Simulation summary

Task: estimate the HSE06+BSE result for andalusite (Al2SiO5).
Answer: n(589 nm) with excitonic effects 1.678
As measured, Al2SiO5 (Pnnm) has a refractive index of 1.64 (andalusite, at 589 nm, single value).

Q: What does r2SCAN meta-GGA give for orthorhombic Mn4Cu3Al (space group Immm, No. 71) (at 12 GPa)?
A: The near-Fermi-level density of states (DOS, window half-width ≈ 0.2 eV) is 0.695 states/eV per atom.

Q: What does AM05 give for trigonal ordered Sn0.5Ge0.5Pb2 (space group P3m1, No. 156)?
A: The near-Fermi-level density of states (DOS, window half-width ≈ 0.4 eV) is 0.298 states/eV per atom.

Task: estimate the HSE06 hybrid DFT result for monoclinic Ba2Cu2Te2Se (space group C2/m, No. 12).
Answer: theoretical smallest direct gap 2.069 eV

Q: What does GFN1-xTB (tight binding) give for CoNiSi2 (space group Pmc21) (-1% biaxial strain in the (001) plane)?
A: The V/N is 12.8 Å^3/atom.

Q: What does DFT-LDA give for YCo2Zn (space group Pmma)?
A: The near-Fermi-level density of states (DOS, window half-width ≈ 0.2 eV) is 1.333 states/eV per atom, the degree of spin polarisation around EF is -48.00 % and the highest spin moment of any atom is 1.302 μ_B.

Q: What does rev-vdW-DF2 give for trigonal PoBiBr (space group P3m1, No. 156) (+3% uniaxial strain along [11-20], other dimensions held)?
A: The strong-absorption onset (α = 10 μm⁻¹) is 1.544 eV, the reflectance at 589 nm is 48.35 %, the real refractive index (589 nm) is 4.880, the 589 nm extinction coefficient is 1.794, the real refractive index (193 nm) is 0.787 and the 193 nm extinction coefficient is 0.764.

Q: What does r2SCAN meta-GGA give for rhombohedral La4Zn3 (space group R-3, No. 148)?
A: The ΔHf is -0.24 eV/atom.

Q: What does PET-OMAD-S (machine-learned potential) give for orthorhombic Ba3Ge4 (space group Immm, No. 71) (at 3 GPa)?
A: The V/N is 27.6 Å^3/atom.
Experiment gives Ba3Ge4 (Cmmm) at ambient pressure a volume of 31.12 Å³/atom (diffraction).

Q: What does HSEsol+SOC give for tetragonal Zn2InSb2 (space group I4/mmm, No. 139)?
A: The V/N is 24.3 Å^3/atom.

Task: estimate the DFT-LDA result for monoclinic InBiSb2S3Te3 (space group Cm, No. 8) (Cm order with 100% unlike pairs).
Answer: directionally averaged hole effective mass (harmonic mean) 0.305 m_e

Q: What does HISS give for Heusler UNi2In?
A: The near-Fermi-level density of states (DOS, window half-width ≈ 0.2 eV) is 0.749 states/eV per atom and the ⟨vF⟩ is 3.866 10⁵ m/s.

Task: estimate the r2SCAN+rVV10 result for orthorhombic AgMnTiS4 (space group Imma, No. 74) (+3% biaxial strain in the (001) plane).
Answer: magnetic moment per atom 0.00 Bohr magnetons per atom

Q: What does HSE06 hybrid DFT give for Hf2Nb3MoN6 (space group Amm2)?
A: The V/N is 10.7 Å^3/atom.

Task: estimate the PBE0 result for Ba2Al2O5 (space group P4/mmm) (at 20 GPa).
Answer: theoretical smallest direct gap 3.329 eV

Task: estimate the r2SCAN meta-GGA result for orthorhombic ordered HfTiCdAl0.5Ga0.5 (space group Pmm2, No. 25).
Answer: calculated density 8.792 g/cc, avg. NN distance rNN 2.828 Å, a 2.937 Å, unit cell dimension b 11.62 Å, unit cell dimension c 8.575 Å and average Cd-site bond length (12 nearest neighbors) 3.054 Å

Task: estimate the DFT (PBEsol) result for YScCSe (space group P63mc).
Answer: bulk modulus B0 113 GPa

Q: What does MS-PBEl give for LaSiBi2 (space group P4/mmm)?
A: The ΔHf is -0.33 eV/atom.

Q: What does PBEsol+SOC give for rhombohedral Fe2Co2Sn (space group R-3m, No. 166)?
A: The near-Fermi-level density of states (DOS, window half-width ≈ 0.2 eV) is 0.789 states/eV per atom, the highest spin moment of any atom is 2.556 μ_B and the largest orbital moment magnitude on any atom is 0.062 μ_B.

Q: What does SevenNet-0 (machine-learned potential) give for tetragonal Ba3YZn4 (space group P4/mmm, No. 123) (remark: without LO-TO splitting)?
A: The highest phonon wavenumber at q = 0 (without LO–TO splitting) is 115 cm^-1.

Q: What does r2SCAN meta-GGA give for rhombohedral Ba2LaTaO6 (space group R-3, No. 148) (+0.75% uniaxial strain along [1-100])?
A: The E(ε) − E(0) is -0.464 meV/atom and the uniaxial stress σ (positive in tension) is 0.566 GPa.

Q: What does DFT (PBEsol) give for tetragonal ordered ZrHf1.25Ti0.75V (space group I4mm, No. 107)?
A: The ΔHf is 0.11 eV/atom.

Q: What does DFT (PBEsol) give for orthorhombic ordered RbCuS0.5Te0.5 (space group Amm2, No. 38)?
A: The V/N is 33.2 Å^3/atom.

Q: What does GAM give for monoclinic ordered In0.4Ga0.6P0.8Sb0.2 (space group Cm, No. 8) (+2.4% uniaxial strain along [010])?
A: The electron effective mass is 0.09 m_e.